Compound & Space group & System & Method & Remark & Result & expt. \\
\hline
orthorhombic Ta1 W5 & Cmmm, No. 65 & - & SCAN & - & density of states within about 0.2 eV of the Fermi energy 0.369 states/eV per atom & - \\
cubic Au3 Ge1 & Fm3̄m, No. 225 & 15 GPa & r2SCAN & - & density of states within about 0.2 eV of the Fermi energy 0.159 states/eV per atom; average Fermi velocity 13.05 10⁵ m/s & - \\
rhombohedral Mo1 Na2 O6 Re1 & R3̄, No. 148 & +1.2% shear deformation between [11̄00] and [0001] & vdW-DF-cx & - & density of states within about 0.2 eV of the Fermi energy 0.269 states/eV per atom; E_strain 0.346 meV atom⁻¹; shear component of the stress tensor 0.991 GPa & - \\
ZrCuPb2 & P4/nmm & on the lattice of ZrCuSn2 & PBEsol & - & density of states within about 0.2 eV of the Fermi energy 0.497 states/eV per atom & - \\
tetragonal Al2 Cu1 Rh1 & P4mm, No. 99 & (001) plane strained biaxially by -2% & PBE & - & density of states within about 0.2 eV of the Fermi energy 0.406 states/eV per atom; average Fermi velocity 4.923 10⁵ m/s; E_strain 7.724 meV atom⁻¹ & - \\
monoclinic Ge1 Ni3 Si3 Ti1 & Pm, No. 6 & - & revPBE & - & density of states within about 0.2 eV of the Fermi energy 0.539 states/eV per atom & - \\
tetragonal Ge1 Sn1 & I4̄m2, No. 119 & (001) plane strained biaxially by +1.6% & r2SCAN & - & density of states within about 0.2 eV of the Fermi energy 0.085 states/eV per atom; E_strain 3.650 meV atom⁻¹; direction-averaged in-plane stress σ_ip (positive for tension) 1.332 GPa & - \\
rhombohedral As2 Na1 Sn2 & R3̄m, No. 166 & uniaxial [11̄00] strain of +1.2% & r2SCAN & - & density of states within about 0.2 eV of the Fermi energy 0.277 states/eV per atom & - \\
NbN & Fm-3m & - & WC & - & density of states within about 0.2 eV of the Fermi energy 0.476 states/eV per atom & - \\
delafossite AuAlO₂ & R3̄m, No. 166 & - & PBEsol & doubtful & density of states within about 0.2 eV of the Fermi energy 0.044 states/eV per atom & - \\
TiSTe & P3m1 & - & rev-vdW-DF2 & - & density of states within about 0.2 eV of the Fermi energy 0.508 states/eV per atom & - \\
orthorhombic B3 In2 Sb5 & Fmm2, No. 42 & 0.5 GPa & rev-vdW-DF2 & - & density of states within about 0.2 eV of the Fermi energy 0.421 states/eV per atom & - \\
tetragonal As2 Ba1 Mn2 & I4/mmm, No. 139 & 20 GPa & TPSS & - & density of states within about 0.2 eV of the Fermi energy 0.641 states/eV per atom; spin polarisation in the vicinity of the Fermi level -6.61 %; maximum site-projected spin moment 1.803 μB & As2 Ba1 Mn2 (tetragonal ThCr2Si2-type, I4/mmm) at ambient pressure: ordered moment 3.88 μB (for Mn, 10 K, neutron powder diffraction) \\
RuCo3GeSi3 & R3 & - & PBEsol & - & density of states within about 0.2 eV of the Fermi energy 0.608 states/eV per atom; spin polarisation in the vicinity of the Fermi level -40.89 %; maximum site-projected spin moment 0.261 μB & - \\
cubic Hf3 N4 Ti1 & Pm3̄m, No. 221 & (111) plane strained biaxially by +1% & PBEsol & - & density of states within about 0.2 eV of the Fermi energy 0.368 states/eV per atom; E_strain 3.033 meV atom⁻¹; direction-averaged in-plane stress σ_ip (positive for tension) 4.703 GPa & - \\
ZrTi2Si2Ge & Cmmm & +1.5% uniaxial strain along [100] & rSCAN & - & density of states within about 0.2 eV of the Fermi energy 0.493 states/eV per atom; E_strain 1.782 meV atom⁻¹; σ_uniaxial (tensile > 0) 2.280 GPa & - \\